Calculations on Bi2FeAlO6 (space group R3) (+3% biaxial strain in the (0001) plane, other dimensions held) with PBEsol0 (remark: not the ground state) yield a net magnetic moment μ of 0.50 μB/atom.
With LDA (VWN), we obtain for MoS4W (space group P-6m2, no. 187) a calculated band-gap energy of 0.74 eV. As measured, MoS4W (alloy, P63/mmc) has a band gap of 1.4 eV (photoluminescence at ambient conditions).
Calculations on BaSrP4O12 (space group P2/m) (+1.5% shear strain between [100] and [010]) with DFT (PBEsol) yield a calculated direct band gap of 5.266 eV.
With rSCAN, we obtain for Co2Fe3Pd (space group Cmmm, no. 65) a net magnetic moment μ of 2.19 μB/atom.
With DFT (PBEsol), we obtain for Br3La3Mn (space group Pm-3m, no. 221) (non-spin-polarized) a V/N of 29.6 Å^3/atom.
With r2SCAN meta-GGA, we obtain for InN2Sc (space group R3m, no. 160) a hole effective mass (harmonic mean over directions) of 0.915 mₑ.
Calculations on O5TiW (space group Amm2, no. 38) with BLYP yield a calculated band-gap energy of 0.00 eV.
With DFT (PBEsol), we obtain for wurtzite CdSe (space group P63mc) a calculated direct band gap of 0.531 eV. Measurements on it find a band gap of 1.7 eV (bulk).
Calculations on TaSi3C4 (space group P3m1) with SevenNet-0 (machine-learned potential) yield an elastic tensor component C44 of 75.27 GPa.
Calculations on Cd2O8V3 (space group C2/m, no. 12) with PBE+U yield a net magnetic moment μ of 0.23 μB/atom.
With PET-OMat-S (machine-learned potential), we obtain for Ge2La (space group P-3m1, no. 164) a ΔEf of -0.66 eV/atom.
With r²SCAN+D4, we obtain for δ-B2H8Mg (+0.5% isotropic strain within the (100) plane) an effective mass of electrons of 0.60 mₑ.
Calculations on CGeSn2 (space group Pmn21, no. 31) (under 2 GPa pressure) with DFT (PBEsol) yield a longest Ge bond length in the first coordination shell of 2.609 Å and a volumetric change of -2.420 %.
Calculations on a two-dimensional structure of HfMoS4 (biaxial strain ε∥ = +2.25%) with DFT (PBEsol) yield a near-Fermi-level density of states (DOS, window half-width ≈ 0.2 eV) of 0.556 states/eV per atom, an E(ε) − E(0) of 12.96 meV atom⁻¹ and an average in-plane stress (tensile positive) of 2.892 N/m.
With DFT (PBEsol), we obtain for Nb2Se5 (space group Pbam, no. 55) a lowest Γ-point phonon frequency excluding acoustic modes (imaginary reported as negative) of -34.54 cm⁻¹.
With r2SCAN meta-GGA, we obtain for Cd2BeSSe2 (space group I-4m2) an effective mass of electrons of 0.17 mₑ.